Simulation summary

tetragonal (P42/nmc) HfO2 with La on 12.5% of the cation sites and compensating vacancies on 3.12% of the O sites (stress-free, one quasi-random Hf28La4O62 cell) was studied in DFT (LDA) (remark: not checked against measurements; the tetragonal cell is distorted, and is tetragonal only on average; nearer to cubic than to tetragonal), where its calculated band gap (counting any defect levels) equals 3.90 eV.
Ba/Nb co-substituted HfO2 (monoclinic, P21/c) with cation fractions of 3.12% and 6.25%, respectively (stress-free, one quasi-random Hf29Nb2BaO64 cell) was studied in r2SCAN+rVV10 (remark: not checked against measurements), where its calculated band gap (counting any defect levels) equals 3.16 eV.
Within DFT-HSE06, polar orthorhombic (Pca21) HfO2 with Ce on 6.25% of the cation sites (stress-free, one quasi-random Hf30Ce2O64 cell) (remark: not checked against measurements) is found to have a calculated band gap (counting any defect levels) of 4.13 eV.
Within HSE06 on r2SCAN+rVV10 geometries, polar orthorhombic (Pca21) Hf0.5Zr0.5O2 with Al on 3.12% of the cation sites, Ga on 3.12% of the cation sites and compensating vacancies on 1.56% of the O sites (stress-free, one quasi-random Hf15Zr15AlGaO63 cell) (remark: not checked against measurements) is found to have a calculated band gap (counting any defect levels) of 5.15 eV.
ZrO2 with the monoclinic P21/c structure and 6.25% cationic substitution by Ce (clamped to the polar phase's (001) plane at 0% biaxial strain, in its own lowest orientation, one quasi-random Zr30Ce2O64 cell) was studied in DFT-PBEsol (remark: not checked against measurements), where its calculated band gap (counting any defect levels) equals 2.28 eV.
Within HSE06 on r2SCAN+rVV10 geometries, La-substituted Pbca Hf0.5Zr0.5O2 (antipolar orthorhombic), La/(all cations) = 6.25%, compensating O vacancy site fraction = 1.56% (clamped to the polar phase's (001) plane at -2% biaxial strain, in its own lowest orientation, one quasi-random Hf15Zr15La2O63 cell) (remark: not checked against measurements) is found to have a calculated band gap (counting any defect levels) of 5.17 eV.
Lu/F co-substituted rutile TiO2 (1 Ti-site Lu and 1 O-site F per 8 f.u.) (lowest arrangement found, stress-free, space group Imm2) was studied in HSE06 on r2SCAN+rVV10 geometries (remark: not checked against measurements; 4f levels left out), where its calculated band gap equals 3.69 eV.
Within HSE06 on r2SCAN+rVV10 geometries, tetragonal Hf0.5Zr0.5O2 (P42/nmc) whose cation sites are 12.5% Al and 6.25% Si and whose O sites are 3.12% vacant for charge compensation (stress-free, one quasi-random Hf13Zr13Al4Si2O62 cell) (remark: not checked against measurements; the tetragonal cell is distorted, and is tetragonal only on average) is found to have a calculated band gap (counting any defect levels) of 5.70 eV.
Within DD-PBE0 on r2SCAN+rVV10 geometries, a periodic stack of TiO2 and SnO2 (110) layers sharing one rutile lattice (3 and 1 cation planes in turn, stress-free, space group P1) (remark: not checked against measurements; the rutile cell can't hold a distortion that may lower it) is found to have a calculated band gap of 3.46 eV.
Within DFT-HSE06, wurtzite AlN with Mg on 12.5% of the cation sites and Hf on 12.5% of the cation sites, with the dopants confined to every second basal plane (stress-free, Al36Mg6Hf6N48 cell) (remark: this method missed its lab check) is found to have a calculated band gap (counting any defect levels) of 3.74 eV.
Within DFT-HSE06, wurtzite AlN co-doped with Mg (16.7% of cation sites) and Ge (16.7% of cation sites) (stress-free, one quasi-random Al32Mg8Ge8N48 cell) (remark: this method missed its lab check) is found to have a calculated band gap (counting any defect levels) of 3.57 eV.
Within HSE06 on r2SCAN+rVV10 geometries, wurtzite AlN co-doped with Mg (16.7% of cation sites) and Ta (8.33% of cation sites) ((0001) film at -2% biaxial strain, one quasi-random Al36Mg8Ta4N48 cell, lowest unconstrained path found for polarization reversal in 48 formula units) is found to have a calculated band gap (at the transition state) of 2.91 eV.
Hf0.5Zr0.5O2:Yb (Pca2₁, 12.5% cation-site substitution, 3.12% of O sites vacant for charge balance) (stress-free, one quasi-random Hf14Zr14Yb4O62 cell, uniform polarization reversal with the polar and spacer layers swapping roles) was studied in HSE06 on r2SCAN+rVV10 geometries (remark: 4f levels left out), where its calculated band gap (at the transition state) equals 5.26 eV.
Be-doped tetragonal (P42/nmc) ZrO2 with Be on 3.12% of cation sites and compensating vacancies on 1.56% of O sites (clamped to the polar phase's (111) plane at -2% biaxial strain, in its own lowest orientation, one quasi-random Zr31BeO63 cell) was studied in DFT-r2SCAN (remark: not checked against measurements; the tetragonal cell is distorted, and is tetragonal only on average), where its calculated band gap (counting any defect levels) equals 4.56 eV.
polar orthorhombic (Pca21) ZrO2 with Gd on 12.5% of the cation sites and Ta on 12.5% of the cation sites (stress-free, one quasi-random Zr24Gd4Ta4O64 cell) was studied in HSE06 on r2SCAN+rVV10 geometries (remark: not checked against measurements; 4f levels left out), where its calculated band gap (counting any defect levels) equals 5.19 eV.
polar orthorhombic (Pca21) Hf0.5Zr0.5O2 with Ce on 6.25% of the cation sites (clamped to the polar phase's (001) plane at +1% biaxial strain, in its own lowest orientation, one quasi-random Hf15Zr15Ce2O64 cell) was studied in HSE06 on r2SCAN+rVV10 geometries (remark: not checked against measurements), where its calculated band gap (counting any defect levels) equals 3.96 eV.
zinc- and oxygen-doped cubic rocksalt GaN (8.33% of cation sites and 8.33% of anion sites, respectively) (stress-free, one quasi-random Ga44Zn4N44O4 cell) was studied in DFT (LDA) (remark: the same calculation in HSE06 missed its lab check), where its calculated band gap (counting any defect levels) equals 0.64 eV.
HfO2:Sr (Pca2₁, 3.12% cation-site substitution, 1.56% of O sites vacant for charge balance) (stress-free, one quasi-random Hf31SrO63 cell) was studied in DFT-r2SCAN (remark: not checked against measurements), where its calculated band gap (counting any defect levels) equals 4.22 eV.
antipolar o-Hf0.5Zr0.5O2 (Pbca) doped with 6.25 cat.% Y and with F on 3.12% of the anion sites (stress-free, one quasi-random Hf15Zr15Y2O62F2 cell) was studied in HSE06 on r2SCAN+rVV10 geometries (remark: not checked against measurements), where its calculated band gap (counting any defect levels) equals 5.66 eV.
HfO2:Mg (Pca2₁, 3.12% cation-site substitution, 1.56% of O sites vacant for charge balance) (clamped to the polar phase's (001) plane at 0% biaxial strain, in its own lowest orientation, one quasi-random Hf31MgO63 cell) was studied in HSE06 on r2SCAN+rVV10 geometries (remark: not checked against measurements), where its calculated band gap (counting any defect levels) equals 5.37 eV.
antipolar orthorhombic (Pbca) Hf0.5Zr0.5O2 with Y on 6.25% of the cation sites and compensating vacancies on 1.56% of the O sites (clamped to the polar phase's (001) plane at -1% biaxial strain, in its own lowest orientation, one quasi-random Hf15Zr15Y2O63 cell) was studied in DFT-PBEsol (remark: not checked against measurements), where its calculated band gap (counting any defect levels) equals 3.52 eV.
Within HSE06 on r2SCAN+rVV10 geometries, wurtzite AlN co-doped with Mg (8.33% of cation sites) and Hf (8.33% of cation sites) ((0001) film at -1% biaxial strain, one quasi-random Al40Mg4Hf4N48 cell) (remark: this method missed its lab check) is found to have a calculated band gap (counting any defect levels) of 3.97 eV.
Within HSE06 on r2SCAN+rVV10 geometries, polar orthorhombic (Pca21) Hf0.5Zr0.5O2 with Si on 6.25% of the cation sites (clamped to the polar phase's (111) plane at -1% biaxial strain, in its own lowest orientation, one quasi-random Hf15Zr15Si2O64 cell) (remark: not checked against measurements) is found to have a calculated band gap (counting any defect levels) of 5.73 eV.
perovskite-type SrTiO3 in which hafnium replaces 1 of the titanium atoms in 4 formula units ((111) film at -2% biaxial strain, space group P1) was studied in HSE06 on r2SCAN+rVV10 geometries (remark: not checked against measurements; for one orientation of the dopants), where its calculated band gap equals 3.63 eV.
Within DD-PBE0 on r2SCAN+rVV10 geometries, La/Na co-substituted Sr2TiO4 (Ruddlesden-Popper phase, 2 La and 2 Na replacing Sr in 4 f.u.) (lowest arrangement found, stress-free, space group Cmm2) (remark: not checked against measurements) is found to have a calculated band gap of 4.01 eV.
Within r2SCAN+rVV10, cation-anion co-doped m-HfO2 (P21/c), V on 6.25% of cation sites, N on 3.12% of anion sites (stress-free, one quasi-random Hf30V2O62N2 cell) (remark: not checked against measurements) is found to have a calculated band gap (counting any defect levels) of 2.55 eV.
La-substituted wurtzite Al0.75Sc0.25N (8.33% cation-site substitution) ((0001) film at +1% biaxial strain, one quasi-random Al32Sc12La4N48 cell) was studied in DFT (LDA) (remark: the same calculation in HSE06 missed its lab check), where its calculated band gap (counting any defect levels) equals 2.44 eV.
Within DFT (LDA), tetragonal ZrO2:Lu,Ta (P42/nmc, 12.5% Lu and 12.5% Ta relative to all cations) (stress-free, one quasi-random Zr24Lu4Ta4O64 cell) (remark: not checked against measurements) is found to have a calculated band gap (counting any defect levels) of 3.51 eV.
wurtzite GaN with In on 41.7% of the cation sites (stress-free, one quasi-random Ga28In20N48 cell, lowest unconstrained path found for polarization reversal in 48 formula units) was studied in HSE06 on r2SCAN+rVV10 geometries, where its calculated band gap (at the transition state) equals 1.86 eV.
B-substituted AlN in the layered hexagonal phase, kept flat, with B at 8.33% cation-site occupancy (clamped to the wurtzite phase's (0001) plane at 0% biaxial strain, one quasi-random Al44B4N48 cell) was studied in HSE06 on r2SCAN+rVV10 geometries (remark: this method missed its lab check), where its calculated band gap (counting any defect levels) equals 4.90 eV.
Sc-doped tetragonal (P42/nmc) Hf0.5Zr0.5O2 with Sc on 18.8% of cation sites and compensating vacancies on 4.69% of O sites (stress-free, one quasi-random Hf13Zr13Sc6O61 cell) was studied in DFT (LDA) (remark: not checked against measurements; the tetragonal cell is distorted, and is tetragonal only on average; nearer to cubic than to tetragonal), where its calculated band gap (counting any defect levels) equals 3.93 eV.
When TaO2 (P42/mnm) is measured, the band gap is 0.3 eV (film, spectroscopic ellipsometry). tantalum dioxide in I4_1/a was studied in RPBE//rev-vdW-DF2 (remark: on a k-mesh that can miss the band edges), where its calculated band gap equals 0.51 eV.